Computed values

At the GGA-PBEsol level, kesterite-type Cu2ZnSnS4 ((001) plane strained biaxially by +1.6%) shows a unit-cell edge length a of 5.468 Å, a c-axis length of 10.55 Å, a ρ_calc of 4.628 g/cm3, a mean nearest-neighbour distance of 2.316 Å, a shortest Cu–neighbor distance in the first coordination shell of 2.290 Å and a longest Cu–X distance (X = first-shell neighbor) of 2.292 Å. When unstrained Cu2ZnSnS4 (I-4) is measured, a = 5.411, c = 10.831 Å (powder, XRD). When unstrained Cu2ZnSnS4 (kesterite, I-4) is measured, the density is 4.564 g/cm³ (300 K, X-ray). At the GGA-PBE level, CaCdAsBr in #25 shows a unit-cell edge length a of 4.674 Å, a unit-cell parameter b of 5.013 Å, a c-axis length of 6.236 Å, a ρ_calc of 3.492 g/cm3, a mean nearest-neighbour distance of 2.718 Å and a shortest Cd–neighbor distance in the first coordination shell of 2.567 Å. At the r²SCAN level, Li13Sn5 in P-3m1 (-1.6% uniaxial strain along [1-100]) shows a unit-cell edge length a of 4.636 Å, a c-axis length of 17.03 Å, a ρ_calc of 3.545 g/cm3, a mean nearest-neighbour distance of 2.793 Å, a shortest Li–neighbor distance in the first coordination shell of 2.762 Å and a longest Li–X distance (X = first-shell neighbor) of 3.402 Å. As measured, unstrained Li13Sn5 (P-3m1) has a density of 3.46 g/cm³. As measured, unstrained Li13Sn5 (trigonal, P-3m1) has a = 4.7, c = 17.12 Å. According to GGA-PBE, LiOsO3 in #167 has a unit-cell edge length a of 5.147 Å, a c-axis length of 13.22 Å, a ρ_calc of 8.054 g/cm3, a mean nearest-neighbour distance of 1.926 Å, a shortest O–neighbor distance in the first coordination shell of 1.917 Å and a longest O–X distance (X = first-shell neighbor) of 1.963 Å. In experiments on it, a = 5.07, c = 13.224 Å (centrosymmetric R-3c, 300 K, neutron diffraction). At the GGA-PBE level, AlIn3P4 in P-43m shows a unit-cell edge length a of 5.839 Å, a ρ_calc of 4.131 g/cm3 and a mean nearest-neighbour distance of 2.470 Å. According to rev-vdW-DF2, MoSeTe in #164 has a unit-cell edge length a of 3.419 Å, a c-axis length of 13.57 Å, a ρ_calc of 7.314 g/cm3 and a mean nearest-neighbour distance of 2.611 Å. According to GGA-PBEsol, C14 Laves phase TiFe2 has a unit-cell edge length a of 4.635 Å, a c-axis length of 7.628 Å, a ρ_calc of 7.469 g/cm3, a mean nearest-neighbour distance of 2.425 Å, a shortest Fe–neighbor distance in the first coordination shell of 2.259 Å and a longest Fe–X distance (X = first-shell neighbor) of 2.375 Å. When it is measured, a = 4.78, c = 7.77 Å (C14). According to GGA-PBE, Sb3O7F in Cmmm has a unit-cell edge length a of 6.507 Å, a unit-cell parameter b of 10.98 Å, a c-axis length of 3.832 Å, a ρ_calc of 6.018 g/cm3, a mean nearest-neighbour distance of 1.984 Å and a shortest O–neighbor distance in the first coordination shell of 1.916 Å. At the GGA-PBEsol level, TaSb2VO10 in #38 ((010) plane strained biaxially by +0.75%) shows a unit-cell edge length a of 6.988 Å, a unit-cell parameter b of 6.881 Å, a c-axis length of 9.384 Å, a ρ_calc of 4.677 g/cm3, a mean nearest-neighbour distance of 1.844 Å and a shortest Sb–neighbor distance in the first coordination shell of 1.890 Å. According to GGA-PBE, WO3 in #1 has a unit-cell edge length a of 7.394 Å, a unit-cell parameter b of 7.711 Å, a c-axis length of 8.167 Å, a ρ_calc of 5.890 g/cm3, a mean nearest-neighbour distance of 1.827 Å and a shortest W–neighbor distance in the first coordination shell of 1.716 Å. Experimentally, WO3 (P21/c) has a density of 7.16 g/cm³. At the r²SCAN level, cotunnite HfO2 shows a unit-cell edge length a of 5.518 Å, a unit-cell parameter b of 3.300 Å, a c-axis length of 6.439 Å, a ρ_calc of 11.92 g/cm3, a mean nearest-neighbour distance of 2.128 Å and a shortest O–neighbor distance in the first coordination shell of 2.119 Å. In the lab, HfO2 (phase not stated) shows a density of 10.108 g/cm³ (X-ray diffraction). According to PBE+U, Bi2Co2Ga2O9 in #55 has a unit-cell edge length a of 7.838 Å, a unit-cell parameter b of 8.237 Å and a c-axis length of 5.885 Å. According to r²SCAN, Si3GeSn2 in #44 (-0.8% [001] uniaxial strain) has a unit-cell edge length a of 4.107 Å, a unit-cell parameter b of 4.139 Å, a c-axis length of 17.55 Å, a ρ_calc of 4.389 g/cm3, a mean nearest-neighbour distance of 2.478 Å and a shortest Ge–neighbor distance in the first coordination shell of 2.442 Å. At the GGA-PBEsol level, rock-salt SrTe in Fm-3m shows a unit-cell edge length a of 6.600 Å, a ρ_calc of 4.972 g/cm3 and a mean nearest-neighbour distance of 3.300 Å. Measurements on SrTe (Fm-3m) find a = 6.66 Å (NaCl type, 298 K) and a density of 4.83 g/cm³ (rock-salt). At the GGA-PBEsol level, Ni4N in #221 shows a unit-cell edge length a of 3.677 Å, a ρ_calc of 8.308 g/cm3, a mean nearest-neighbour distance of 1.991 Å, a shortest Ni–neighbor distance in the first coordination shell of 1.839 Å and a longest Ni–X distance (X = first-shell neighbor) of 2.600 Å. Experiment gives it a = 3.72 Å (cubic, Fe4N type). At the r²SCAN level, CdHgSeTe in #25 shows a unit-cell edge length a of 4.515 Å, a unit-cell parameter b of 4.518 Å, a c-axis length of 6.330 Å, a ρ_calc of 6.682 g/cm3, a mean nearest-neighbour distance of 2.724 Å and a shortest Cd–neighbor distance in the first coordination shell of 2.682 Å. At the PBE+U level, SrFe2Ge2O8 in P-3 shows a unit-cell edge length a of 5.505 Å and a c-axis length of 7.994 Å. According to PBE+U, AgMnVO5 in #31 has a unit-cell edge length a of 3.641 Å, a unit-cell parameter b of 5.277 Å and a c-axis length of 11.63 Å. According to GGA-PBE, Si2GeO6 in C2 (-1.5% biaxial strain in the (001) plane) has a unit-cell edge length a of 8.671 Å, a unit-cell parameter b of 4.923 Å, a c-axis length of 5.605 Å, a ρ_calc of 3.120 g/cm3, a mean nearest-neighbour distance of 1.645 Å and a shortest Si–neighbor distance in the first coordination shell of 1.627 Å. At the GGA-PBE level, PtNi3Si4 in Pmc21 (-2% uniaxial strain along [100]) shows a unit-cell edge length a of 3.322 Å, a unit-cell parameter b of 11.59 Å, a c-axis length of 5.369 Å, a ρ_calc of 7.766 g/cm3, a mean nearest-neighbour distance of 2.318 Å and a shortest Ni–neighbor distance in the first coordination shell of 2.290 Å. According to PBE+D3(BJ), In3GaSe4 in P3m1 (-2% biaxial strain in the (0001) plane) has a unit-cell edge length a of 3.875 Å, a c-axis length of 16.75 Å, a ρ_calc of 5.566 g/cm3, a mean nearest-neighbour distance of 2.595 Å, a shortest In–neighbor distance in the first coordination shell of 2.614 Å and a longest In–X distance (X = first-shell neighbor) of 2.774 Å. At the GGA-PBEsol level, Ta2MoCo9 in #166 (-0.8% [0001] uniaxial strain) shows a unit-cell edge length a of 5.073 Å, a c-axis length of 18.27 Å, a ρ_calc of 12.09 g/cm3, a mean nearest-neighbour distance of 2.448 Å, a shortest Mo–neighbor distance in the first coordination shell of 2.518 Å and a longest Mo–X distance (X = first-shell neighbor) of 2.537 Å. According to GGA-PBE, Ag5InSn2 in #25 has a unit-cell edge length a of 4.868 Å, a unit-cell parameter b of 6.369 Å, a c-axis length of 5.309 Å, a ρ_calc of 8.994 g/cm3, a mean nearest-neighbour distance of 2.989 Å and a shortest In–neighbor distance in the first coordination shell of 2.996 Å. According to GGA-PBE, Li2TaNbO6 in P4/m (at 6 GPa) has a unit-cell edge length a of 5.341 Å, a c-axis length of 3.907 Å, a ρ_calc of 5.718 g/cm3, a mean nearest-neighbour distance of 2.041 Å, a shortest Li–neighbor distance in the first coordination shell of 2.347 Å and a longest Li–X distance (X = first-shell neighbor) of 2.347 Å. According to GGA-PBE, Si in #221 (at a pressure of 10 GPa) has a unit-cell edge length a of 2.465 Å, a ρ_calc of 3.112 g/cm3, a mean nearest-neighbour distance of 2.465 Å and a minimum nearest-neighbour distance for Si of 2.465 Å. Measurements on Si (Fd-3m) at ambient pressure find a density of 2.3 g/cm³ (bulk). According to GGA-PBEsol, TiNbN2 in P4/mmm has a unit-cell edge length a of 3.041 Å, a c-axis length of 4.296 Å, a ρ_calc of 7.053 g/cm3, a mean nearest-neighbour distance of 2.148 Å, a shortest Nb–neighbor distance in the first coordination shell of 2.148 Å and a longest Nb–X distance (X = first-shell neighbor) of 2.151 Å. At the GGA-PBEsol level, monoclinic ZrO2 in #14 (-1.2% [100] uniaxial strain) shows a unit-cell edge length a of 5.069 Å, a unit-cell parameter b of 5.241 Å, a c-axis length of 5.291 Å, a ρ_calc of 5.895 g/cm3, a mean nearest-neighbour distance of 2.083 Å and a shortest Zr–neighbor distance in the first coordination shell of 2.051 Å. Measurements on ZrO2 (P21/c) find a = 5.147, b = 5.204, c = 5.313 Å (X-ray powder diffraction, on the paper's own axes). Measurements on unstrained ZrO2 (monoclinic, P21/c) find a density of 5.83 g/cm³. At the GGA-PBE level, HfVN2 in P-6m2 shows a unit-cell edge length a of 2.969 Å, a c-axis length of 5.361 Å, a ρ_calc of 10.45 g/cm3 and a mean nearest-neighbour distance of 2.147 Å. At the GGA-PBEsol level, rutile WO2 in #136 ((001) plane strained biaxially by +0.8%) shows a unit-cell edge length a of 5.004 Å, a c-axis length of 2.666 Å, a ρ_calc of 10.73 g/cm3, a mean nearest-neighbour distance of 1.982 Å, a shortest O–neighbor distance in the first coordination shell of 1.982 Å and a longest O–X distance (X = first-shell neighbor) of 2.050 Å. As measured, unstrained WO2 (δ, P21/c) has a density of 10.82 g/cm³ (theoretical (X-ray) density). At the GGA-PBE level, SrRuO3 in #74 ((001) plane strained biaxially by -0.75%) shows a unit-cell edge length a of 5.526 Å, a unit-cell parameter b of 7.817 Å, a c-axis length of 5.697 Å, a ρ_calc of 6.389 g/cm3, a mean nearest-neighbour distance of 2.095 Å and a shortest Ru–neighbor distance in the first coordination shell of 1.994 Å. Experiment gives unstrained SrRuO3 (orthorhombic perovskite, Pnma) a density of 6518 kg/m³. At the r²SCAN+D3(BJ) level, SnZnO2 in #99 (at a pressure of 4 GPa) shows a unit-cell edge length a of 3.817 Å, a c-axis length of 11.56 Å, a ρ_calc of 6.394 g/cm3, a mean nearest-neighbour distance of 2.073 Å, a shortest Sn–neighbor distance in the first coordination shell of 2.197 Å and a longest Sn–X distance (X = first-shell neighbor) of 2.231 Å. According to GGA-PBEsol, Ni7Al2Ge2 in P-6m2 has a unit-cell edge length a of 3.936 Å, a c-axis length of 9.799 Å, a ρ_calc of 7.707 g/cm3 and a mean nearest-neighbour distance of 2.349 Å.